Computed values

| crystal | space group | system | expt. | functional | average volume per atom [A^3/atom] |
|---|---|---|---|---|---|
| lanthanum yttrium oxide La5YO9 | #8 | - | - | MACE-MPA-0 (machine-learned potential) | 16.1 |
| intermetallic HfCd2 | #227 | - | - | DFT-r2SCAN | 20.6 |
| hafnium tungsten nitride HfW2N3 | #164 | - | - | DFT-PBEsol | 10.4 |
| tungsten ruthenium oxide WRuO4 | #113 | +3% biaxial strain in the (001) plane | - | PET-OMat-S (machine-learned potential) | 11.7 |
| ZrTaC2 | R-3m | - | - | PW91 | 12.1 |
| Pb2Si | Imm2 | - | - | PET-OMAD-S (machine-learned potential) | 33.2 |
| scandium yttrium nitride Sc2YN3 | #71 | - | - | DFT (LDA) | 11.9 |
| 21R-SiC | R3m | - | SiC (P3m1): volume = 10.35 Å³/atom (diffraction) | Tersoff (force field) | 10.1 |
| magnesium indium vanadium oxide Mg2InVO6 | #9 | +2% biaxial strain in the (001) plane | - | PET-OMAD-S (machine-learned potential) | 12.1 |
| rock-salt PbTe | Fm-3m | +1.5% uniaxial strain along [001] | unstrained PbTe (Fm-3m): volume = 33.36 Å³/atom (120 K, diffraction) | revTPSS | 34.6 |
| As1 Ga2 In2 Sb3 | #6 | - | - | PET-OMat-S+D3(BJ) (machine-learned potential) | 30.3 |
| shandite-type Pd3Pb2S2 | - | +2% uniaxial strain along [11-20] | - | PET-MAD-S 1.6 (machine-learned potential) | 21.0 |
| intermetallic Ir2Cu | #123 | - | - | DFT-PBEsol | 15.0 |
| W3Re | P2/m | - | - | EAM (force field) | 15.1 |
| TiTaCN | R3m | - | - | PET-OMat-S (machine-learned potential) | 10.5 |
| Ge1 Si1 Ta1 Zr1 | #25 | - | - | DFT-PBE | 17.6 |
| hafnium niobium nitride HfNbN2 | #123 | - | - | DFT-r2SCAN | 11.2 |
| Ge3 Ni8 Si1 | #25 | +0.75% uniaxial strain along [010] | - | DFT-PBEsol | 11.3 |
| zirconium titanium oxide ZrTiO4 | #119 | +3% biaxial strain in the (001) plane | - | DFT-PBE | 13.4 |
| scandium silver copper chloride Sc2AgCuCl8 | #81 | +4.5% biaxial strain in the (110) plane | - | DFT-PBEsol | 28.9 |
| C1 Ge2 Pb1 Si2 | #156 | - | - | DFT-PBEsol | 18.2 |
| C1 Ge1 Sn2 | #25 | - | - | PBEsol+D3 | 20.8 |
| intermetallic Ag4Cu3In3 | #38 | at 10 GPa | - | DFT-PBEsol | 15.5 |
| Al2 Ga4 P3 Sb3 | #115 | P-4m2 order with 44% unlike pairs | - | MACE-MPA-0+D3(BJ) (machine-learned potential) | 24.0 |
| zinc oxide ZnO | #194 | - | ZnO (P63mc): volume = 11.90 Å³/atom (293 K, diffraction) | DFT (LDA) | 13.0 |
| ruthenium nickel silicide RuNi2Si6 | #164 | +1.6% biaxial strain in the (0001) plane | - | PET-OMat-S (machine-learned potential) | 14.2 |
| AgIn | P-3m1 | +3% biaxial strain in the (0001) plane | - | DFT-PBE | 22.6 |
| face-centered cubic Ag | - | at 4 GPa | Ag (Fm-3m) at ambient pressure: volume = 16.87 Å³/atom (diffraction) | optB88-vdW | 17.5 |
| NbWCN | Pmm2 | -3% biaxial strain in the (010) plane | - | rev-vdW-DF2 | 10.3 |
| Be1 La2 Sb2 Te1 | #187 | at 3 GPa | - | DFT-PBE | 36.1 |
| Ti8CN3 | C222 | at 8 GPa | - | DFT-PBEsol | 12.0 |
| indium gallium aluminum nitride InGa4AlN6 | #8 | +2% uniaxial strain along [100] | - | MACE-MPA-0 (machine-learned potential) | 12.3 |